[r2SCAN] Ag₄TeO₄S (P2₁3, No. 198), pressure: 5 GPa: volume = 15 Å³/atom
[SevenNet-0 (machine-learned potential)] barium aluminum tin phosphide (Ba₂AlSnP) (P2₁/m, No. 11): volume = 36 Å³/atom
[r2SCAN] YRuPO (P4/nmm, No. 129), ε_biax = -0.5% in the (001) plane: volume = 16 Å³/atom
[rVV10] VMo2Se2Te4 (P3m1): volume = 25 Å³/atom
[r2SCAN] lanthanum nickel copper silicide (La₂NiCuSi₄) (Amm2, No. 38): volume = 18 Å³/atom
[r2SCAN] tin antimonide (SnSb₃) (R-3m, No. 166): volume = 31 Å³/atom
[PBEsol] Mg3LaZr2 (P4/mmm): volume = 24 Å³/atom
[PBEsol] lutetium copper tin selenide (Lu₃CuSnSe₇) (P6₃, No. 173): volume = 23 Å³/atom
[PBEsol] potassium lithium hafnium telluride (K₂Li₂HfTe₄) (C2/m, No. 12): volume = 29 Å³/atom
[PET-OMat-S (machine-learned potential)] intermetallic Co₂AgPd (P2₁/m, No. 11): volume = 14 Å³/atom
[rVV10] C12H12N2Te2 (P-1): volume = 11 Å³/atom; vs experiment: volume 11.63 Å³/atom (93 K, diffraction)
[r2SCAN] intermetallic Ni₆Ga₂In (C2/m, No. 12): volume = 12 Å³/atom
[r2SCAN] B2 MnPd (Pm-3m), +1.2% biaxial strain in the (001) plane (remark: not the ground state): volume = 15 Å³/atom; vs experiment: unstrained MnPd (Pm-3m): volume 15.63 Å³/atom (diffraction)
[r2SCAN] IrMgIn3 (Pm-3m): volume = 28 Å³/atom
[SevenNet-l3i5 (machine-learned potential)] nickel indium phosphide (Ni₅InP) (P4/mmm, No. 123): volume = 12 Å³/atom
[rSCAN] Rh2AuGe (Fm-3m): volume = 15 Å³/atom
[PBEsol] Fr₃HBr₂ (P-3m1, No. 164): volume = 44 Å³/atom
[HSE06] lanthanum diantimonide (P4/nmm, No. 129): volume = 30 Å³/atom
[r2SCAN] Cs3SO4H (P-43m): volume = 24 Å³/atom
[PBEsol] Sc₆SnGeS₄ (C2/m, No. 12): volume = 19 Å³/atom
[HSE06+D3] selenious anhydride (P2₁2₁2₁, No. 19): volume = 15 Å³/atom; vs experiment: SeO2 (P42/mbc): volume 14.65 Å³/atom (173 K, diffraction)
[SevenNet-l3i5 (machine-learned potential)] intermetallic Co₂Cu₂Ni₃ (Cm, No. 8): volume = 11 Å³/atom
[r2SCAN] Sn₄Cd₂S₃Te₃ (P3m1, No. 156): volume = 27 Å³/atom
[MS-PBEl] VRh3 (Pm-3m): volume = 13 Å³/atom; vs experiment: volume 13.66 Å³/atom (diffraction)